Simulation summary

Within GGA-PBE, cubic magnesium oxide (MgO2) in Pa-3, #205 (+1% biaxial strain in the (110) plane) is found to have a cell volume per atom of 10.0 A^3/atom.
orthorhombic Mo2STe3 in Imm2, #44 (+0.5% biaxial strain in the (010) plane) was studied in optB88-vdW, where its cell volume per atom equals 25.6 A^3/atom.
Within GGA-PBEsol, Na5H7Se4O18 in P-1 (-1.2% biaxial strain in the (010) plane) is found to have a cell volume per atom of 11.7 A^3/atom. Measurements on unstrained Na5H7Se4O18 (P-1) find a volume of 11.94 Å³/atom (diffraction).
orthorhombic Zr2NTe in Pmm2, #25 (+3% biaxial strain in the (100) plane) was studied in PET-OMAD-S (machine-learned potential), where its cell volume per atom equals 18.5 A^3/atom.